{"formula": "rock-salt InN", "sg": "Fm-3m", "case": "-2.4% biaxial strain in the (001) plane", "xc": "LDA", "remark": "without LO-TO splitting", "highest Γ-point phonon frequency [cm-1]": 371, "lab value": "InN (F-43m): highest zone-centre phonon 457 cm⁻¹ (film, Raman scattering)"}
{"formula": "KAlSiO₄", "sg": "I4̄", "xc": "optB88-vdW", "hole effective mass mh* harmonically averaged over directions [m_e]": 2.286}
{"formula": "Ti3VO8", "sg": "Immm", "case": "-1.5% biaxial strain in the (100) plane", "xc": "r2SCAN", "maximum spin magnetic moment on a single atom [μ_B]": 0.977, "strain energy [meV/atom]": 6.030, "half-trace of the in-plane stress tensor (compression negative) [GPa]": -6.009}
{"formula": "MgSnP2O8", "sg": "C2/m", "xc": "WC", "remark": "doubtful: it includes the strain energy of another functional's geometry", "formation enthalpy [eV per atom]": -2.16}